LiH<sub>2</sub>OBr in Cmcm, substitutional iodine on the bromine site, site fraction 1/8 | PBEsol | calculated widest band gap in the vicinity of the Fermi level 4.025 eV | calculated E<sub>gap</sub> (HOMO-LUMO) 4.025 eV
CrSiTe3, sheet | r2SCAN | calculated widest band gap in the vicinity of the Fermi level 0.776 eV | calculated E<sub>gap</sub> (HOMO-LUMO) 0.776 eV
KSnAs in P63mc, neutral O interstitial, 24-atom cell | HSE06@PBE | calculated widest band gap in the vicinity of the Fermi level 0.864 eV | calculated E<sub>gap</sub> (HOMO-LUMO) 0.864 eV [measured: undoped KSnAs (P63mc): optical gap 0.65 eV (from a Tauc plot for an indirect gap, at an unstated temperature, by diffuse reflectance)]
Cd<sub>3</sub>Se<sub>2</sub>Te in P3m1 | r2SCAN | calculated widest band gap in the vicinity of the Fermi level 0.561 eV | calculated E<sub>gap</sub> (HOMO-LUMO) 0.561 eV
TiSi<sub>3</sub>O<sub>8</sub> in Cmmm, neutral antisite titanium on the silicon sublattice (site 2 of 2), supercell size: 24 atoms | HSE06 | calculated widest band gap in the vicinity of the Fermi level 3.500 eV | calculated E<sub>gap</sub> (HOMO-LUMO) 3.500 eV
ordered Sn<sub>0.5</sub>Ge<sub>0.5</sub>S, nanosheet | HSE06@PBE | calculated widest band gap in the vicinity of the Fermi level 1.554 eV | calculated E<sub>gap</sub> (HOMO-LUMO) 1.554 eV
LiLa4CuO8 in Cmmm, neutral F interstitial, 28-atom cell | HSEsol (remark: doubtful) | calculated widest band gap in the vicinity of the Fermi level 1.633 eV
InScYN<sub>3</sub> in Imm2, at a (100) biaxial strain of -1% | SCAN | calculated widest band gap in the vicinity of the Fermi level 1.045 eV | calculated E<sub>gap</sub> (HOMO-LUMO) 1.045 eV
TaAlN<sub>2</sub>O in Cc, neutral vacancy on the nitrogen sublattice (next to 1 Al and 2 Ta), supercell size: 40 atoms | HSE06 | calculated widest band gap in the vicinity of the Fermi level 1.746 eV | calculated E<sub>gap</sub> (HOMO-LUMO) 1.044 eV | net spin magnetisation per cell 1 μ_B | highest spin moment of any atom 0.092 μ_B
Ge<sub>2</sub>PBr, substitutional tellurium on the bromine site in a sheet, site fraction 1/8 | PBE (remark: doubtful: the moment doesn't fit the electron count, so bands are partly filled on this k-mesh) | calculated widest band gap in the vicinity of the Fermi level 0.943 eV | calculated E<sub>gap</sub> (HOMO-LUMO) 0.000 eV
ordered Mg<sub>0.75</sub>Zn<sub>0.25</sub>S in P-6m2, substitutional indium on the zinc site, site fraction 1/4 | HSEsol | calculated widest band gap in the vicinity of the Fermi level 1.675 eV | calculated E<sub>gap</sub> (HOMO-LUMO) 0.000 eV
CdZn4S5 in Cm, neutral Zn vacancy (site 4 of 4), 30-atom cell | PBEsol | calculated widest band gap in the vicinity of the Fermi level 1.559 eV | calculated E<sub>gap</sub> (HOMO-LUMO) 0.000 eV [measured: CdZn4S5 (alloy, F-43m): band gap 3.25 eV (film, 190 nm, optical absorption)]
WMoS<sub>2</sub>Se<sub>2</sub> in P3m1 | PBE+D3(BJ) | calculated widest band gap in the vicinity of the Fermi level 0.403 eV | calculated E<sub>gap</sub> (HOMO-LUMO) 0.403 eV [measured: WMoS2Se2 (alloy, P63/mmc): optical gap 1.74 eV (nanostructure, UV-Vis absorbance)]
GeSe (germanium(II) selenide), substitutional lead on the germanium site in a sheet, site fraction 1/16 | PBEsol | calculated widest band gap in the vicinity of the Fermi level 0.930 eV | calculated E<sub>gap</sub> (HOMO-LUMO) 0.930 eV
WSSe in Cm | HSE06@PBE (remark: doubtful: the step to a band edge, which was taken from another method's bands, may not hold here) | calculated widest band gap in the vicinity of the Fermi level 1.296 eV | calculated E<sub>gap</sub> (HOMO-LUMO) 1.296 eV [measured: WSSe (P3m1): optical gap 1.9 eV (film, 1 layer, 0 K, photoluminescence)]
ordered W<sub>0.5</sub>Mo<sub>0.5</sub>Te<sub>2</sub> in P-6m2, substitutional antimony on the tellurium site (next to 3 W), site fraction 1/16 | RPBE | calculated widest band gap in the vicinity of the Fermi level 0.450 eV | calculated E<sub>gap</sub> (HOMO-LUMO) 0.000 eV
SiO2 in P1 | HSE06@PBE | calculated widest band gap in the vicinity of the Fermi level 7.543 eV | calculated E<sub>gap</sub> (HOMO-LUMO) 7.543 eV [measured: SiO2 (amorphous, fused silica): band gap 9.0 eV (298 K)]
corundum-type indium sesquioxide in R-3c, substitutional germanium on the indium site, site fraction 1/12 | PBE | calculated widest band gap in the vicinity of the Fermi level 0.658 eV | calculated E<sub>gap</sub> (HOMO-LUMO) 0.000 eV [measured: undoped In2O3 (corundum (α), R-3c): optical gap 3.7 eV]
ZrHfS2Se2 in P-3m1, Cl substituting for S, 1 in 8 | HSEsol | calculated widest band gap in the vicinity of the Fermi level 0.364 eV | calculated E<sub>gap</sub> (HOMO-LUMO) 0.000 eV
galena (lead sulphide) in Fm-3m | LAK | calculated widest band gap in the vicinity of the Fermi level 1.145 eV | calculated E<sub>gap</sub> (HOMO-LUMO) 1.145 eV [measured: band gap 0.42 eV (300 K)]
α-gallia in R-3c | RPBE | calculated widest band gap in the vicinity of the Fermi level 2.833 eV | calculated E<sub>gap</sub> (HOMO-LUMO) 2.833 eV [measured: band gap 5.1 eV (α, corundum)]
ordered Hf<sub>0.25</sub>Zr<sub>0.75</sub>O<sub>2</sub> in Immm, neutral vacancy on the oxygen sublattice (site 1 of 3), supercell size: 24 atoms | HSE06@PBE | calculated widest band gap in the vicinity of the Fermi level 3.421 eV | calculated E<sub>gap</sub> (HOMO-LUMO) 1.559 eV
ZrS2, neutral S-on-Zr antisite in a sheet, 36-atom cell | HSE06 | calculated widest band gap in the vicinity of the Fermi level 2.123 eV | calculated E<sub>gap</sub> (HOMO-LUMO) 2.123 eV
Ge<sub>5</sub>Si<sub>9</sub> in R3m | PBEsol (remark: doubtful) | calculated widest band gap in the vicinity of the Fermi level 0.328 eV | calculated E<sub>gap</sub> (HOMO-LUMO) 0.328 eV
gamma-gallium monoselenide in R3m, neutral vacancy on the gallium sublattice (site 1 of 2), supercell size: 28 atoms | PBE+D3(BJ) | calculated widest band gap in the vicinity of the Fermi level 1.048 eV | calculated E<sub>gap</sub> (HOMO-LUMO) 0.000 eV [measured: undoped GaSe (R3m): band gap 2.01 eV (295 K, photoluminescence peak)]
MoSSe, nanosheet | HSEsol | calculated widest band gap in the vicinity of the Fermi level 2.115 eV | calculated E<sub>gap</sub> (HOMO-LUMO) 2.115 eV
baddeleyite titanium(IV) oxide, substitutional niobium on the titanium site, 12.5% Nb-doped | PBE (remark: doubtful: the moment doesn't fit the electron count, so bands are partly filled on this k-mesh) | calculated widest band gap in the vicinity of the Fermi level 2.278 eV | calculated E<sub>gap</sub> (HOMO-LUMO) 0.000 eV [measured: undoped TiO2 (anatase, I41/amd): band gap 3.2 eV (bulk)]
wurtzite ZnS in P63mc | PBE0 | calculated widest band gap in the vicinity of the Fermi level 4.145 eV | calculated E<sub>gap</sub> (HOMO-LUMO) 4.145 eV [measured: band gap 3.91 eV (2H, 2 K, gap at Gamma)]
rock-salt silver monochloride | optB88-vdW | calculated widest band gap in the vicinity of the Fermi level 1.106 eV | calculated E<sub>gap</sub> (HOMO-LUMO) 1.106 eV [measured: band gap 3.25 eV (4.2 K, optical absorption)]
La<sub>2</sub>Ti<sub>2</sub>O<sub>7</sub> (lanthanum dititanate) in Cmc2<sub>1</sub>, substitutional scandium on the titanium site (site 2 of 2), site fraction 1/8 | PBEsol | calculated widest band gap in the vicinity of the Fermi level 2.835 eV | calculated E<sub>gap</sub> (HOMO-LUMO) 0.000 eV [measured: undoped La2Ti2O7 (monoclinic perovskite, P21): band gap 3.8 eV]
InGaZnO4 in R3m, Ge substituting for Ga, 1 in 4 | r2SCAN | calculated widest band gap in the vicinity of the Fermi level 1.534 eV | calculated E<sub>gap</sub> (HOMO-LUMO) 0.000 eV [measured: undoped InGaZnO4 (R-3m): band gap 3.5 eV (single crystal)]
NbSe<sub>2</sub>Br<sub>2</sub>, substitutional hafnium on the niobium site in a sheet, site fraction 1/6 | HSE06@PBE | calculated widest band gap in the vicinity of the Fermi level 1.638 eV | calculated E<sub>gap</sub> (HOMO-LUMO) 1.638 eV | net spin magnetisation per cell 1 μ_B | highest spin moment of any atom 0.535 μ_B